Computed values

Within r²SCAN+D3(BJ), HfZrSe2Te2 [P-3m1, No. 164] (+3% biaxial strain in the (0001) plane, other dimensions held) is found to have a mean nearest-neighbour (NN) spacing of 2.809 Å, a distance from tellurium to the closest atom in its first coordination shell of 2.882 Å and a first-shell Te bond distance (max.) of 2.882 Å.
InGaTe2 [P-6m2, No. 187] (-0.8% biaxial strain in the (0001) plane) was studied in PBEsol+D3 (remark: doubtful: the gap is so narrow that the bands may be crossed or inverted), where its theoretical VBM–CBM gap equals 0.13 eV.
HgZnSeTe [R3m, No. 160] was studied in PBE (remark: doubtful), where its Hill shear modulus equals 13.70 GPa, its Young's modulus (Voigt–Reuss–Hill average) equals 36.98 GPa, its stiffness matrix element C11 equals 57.93 GPa, its stiffness matrix element C12 equals 32.17 GPa, its stiffness matrix element C13 equals 28.68 GPa and its stiffness matrix element C33 equals 76.09 GPa.
Within optB88-vdW, Hf4Cr2CN [P-3m1, No. 164] (remark: doubtful: it includes the strain energy of another functional's geometry) is found to have a formation energy from the elements of -0.55 eV per atom.
Hf2IrAgSn2 [R3m, No. 160] (+1.6% uniaxial strain along [1-100]) was studied in PET-OMat-S+D3(BJ) (machine-learned potential), where its mean atomic volume equals 21.6 Å³ per atom.
A 2D slab of MoW3S2Se6 (+2% biaxial strain in its plane) was studied in PBE (remark: doubtful), where its CBM depth below vacuum equals 4.04 eV.
HfTa2CN2 [P3m1, No. 156] was studied in r2SCAN, where its formation energy from the elements equals -1.18 eV per atom.
zinc blende GaN was studied in PBEsol, where its Hill shear modulus equals 105.7 GPa, its Young's modulus (Voigt–Reuss–Hill average) equals 267.0 GPa, its stiffness matrix element C11 equals 270.4 GPa, its stiffness matrix element C12 equals 147.1 GPa and its stiffness matrix element C44 equals 151.6 GPa. In experiments on GaN (F-43m), the C11 is 285 GPa (4.7 K, picosecond acoustics). In experiments on GaN (F-43m), the Young's modulus is 293 GPa (film, Berkovich nanoindentation), the C12 is 149 GPa (film, 515 nm, 295 K, surface Brillouin scattering) and the C44 is 157.7 GPa (film, 515 nm, 295 K, surface Brillouin scattering). In experiments on GaN (P63mc), the shear modulus is 118 GPa.